MACE-MPA-0 (machine-learned potential) run on Ca3Ag3PAs2 (P-6) (remark: without LO-TO splitting) finished: highest phonon wavenumber at q = 0 (without LO–TO splitting) = 225 cm-1
rev-vdW-DF2 run on rhombohedral Pb5C4Ge (R3m) finished: crystal density = 8.973 g/cm^3, average nearest-neighbor distance = 2.356 Å, lattice parameter a = 3.863 Å, unit-cell parameter c = 49.68 Å, average distance from the Pb site to the atoms in its nearest-neighbour shell = 2.341 Å
GGA-PBE run on Ag2In (P63/mmc) finished: density of states within about 0.2 eV of the Fermi energy = 0.260 states/eV per atom
LDA run on CuAu-type LiBi, uniaxial strain ∥ [100]: +2.4% (remark: doubtful: the k-mesh, or the interpolation on it, may be too coarse) finished: lowest Γ-point phonon frequency excluding acoustic modes (imaginary reported as negative) = 183.6 cm-1
SevenNet-0 (machine-learned potential) run on tetragonal ZnIn2SiO6 (P4/mmm) finished: cell volume per atom = 10.6 Å^3/atom
GGA-PBE run on trigonal SnSi5C4Ge2 (P3m1), biaxially strained by +1.5% in the (10-10) plane finished: calculated band-gap energy = 0.00 eV
rev-vdW-DF2 run on trigonal Zn3In2S6 (P3m1), uniaxial strain ∥ [1-100]: +1.5% finished: strain energy per atom = 0.984 meV per atom, uniaxial stress σ (positive in tension) = 1.086 GPa
GGA-PBE run on Ag6ZnIn (P4/mmm), -2.4% uniaxial strain along [100] finished: cell volume per atom = 18.0 Å^3/atom
SevenNet-l3i5 (machine-learned potential) run on rhombohedral BaZr3O6 (R32) (remark: doubtful: it relaxed to a cell whose proportions differ from the given one's by over 8%) finished: cell volume per atom = 14.4 Å^3/atom
PET-MAD-S 1.6 (machine-learned potential) run on L12 Cu3Al finished: bulk modulus K = 128 GPa
GGA-PBEsol run on trigonal Mg2Cd4S5Se (P3m1) finished: calculated smallest valence-to-conduction band gap at the same k-point = 1.307 eV
GGA-PBEsol run on MgSiO3 (C2/m), +1.5% biaxial strain in the (001) plane finished: lattice parameter a = 12.71 Å, b-axis length = 2.946 Å, unit-cell parameter c = 5.576 Å, crystal density = 3.245 g/cm^3, average nearest-neighbor distance = 1.709 Å, shortest bond length from Mg to its first coordination sphere = 1.985 Å [expt.: unstrained MgSiO3 (phase not stated): density = 3.192 g/cm³ (298 K)]
GGA-PBE run on rutile germanium(IV) oxide, biaxially strained by -1% in the (100) plane (remark: without LO-TO splitting) finished: highest phonon wavenumber at q = 0 (without LO–TO splitting) = 795 cm-1 [expt.: unstrained GeO2 (rutile-type, P42/mnm): highest zone-centre phonon = 873 cm⁻¹ (300 K, micro-Raman spectroscopy)]
LDA run on MnSn (P213), on the lattice of MnGe finished: density of states within about 0.2 eV of the Fermi energy = 0.609 states/eV per atom, electron spin polarization in an energy window around E_F = 0.36 %, largest local magnetic moment (spin contribution) = 2.055 Bohr magnetons
rSCAN run on cubic InC (Fm-3m) finished: density of states within about 0.2 eV of the Fermi energy = 0.506 states/eV per atom, average Fermi velocity = 8.008 10⁵ m/s
PBE+U run on monoclinic LiBi5V4O18 (Cm) finished: lattice parameter a = 5.532 Å, b-axis length = 23.86 Å, unit-cell parameter c = 5.563 Å, ∠(a, c) of the conventional cell = 94.90 deg
WC run on Hg2Zn2S3Se (P3m1) finished: formation enthalpy = -0.45 eV per atom
GGA-PBE run on cubic rhenium(VI) oxide (remark: without LO-TO splitting) finished: highest phonon wavenumber at q = 0 (without LO–TO splitting) = 702 cm-1
LDA run on cubic lanthanum aluminium oxide, biaxially strained by +1.5% in the (001) plane finished: strain energy per atom = 5.880 meV per atom, average in-plane stress (σ_xx + σ_yy)/2 (tensile > 0) = 6.016 GPa
rev-vdW-DF2 run on monoclinic Ta2S5 (C2/m), P = 2 GPa finished: cell volume per atom = 24.5 Å^3/atom
GGA-PBE run on orthorhombic Pb3HfZr2S9 (Cmmm) (remark: doubtful: it includes the strain energy of another functional's geometry) finished: formation enthalpy = -1.01 eV per atom
GGA-PBE run on tetragonal LiNd2AgSb4 (P-4m2) finished: cell volume per atom = 25.7 Å^3/atom
GGA-PBEsol run on MoWO5 (Cmcm) finished: density of states within about 0.4 eV of the Fermi energy = 0.389 states/eV per atom, total-energy difference E − E(ordered I4mm) = -3.022 meV per atom
GGA-PBEsol run on tetragonal ordered Fe2Sb0.5As0.5 (P4mm), biaxially strained by -3.6% in the (110) plane (remark: doubtful) finished: strain energy per atom = 29.52 meV per atom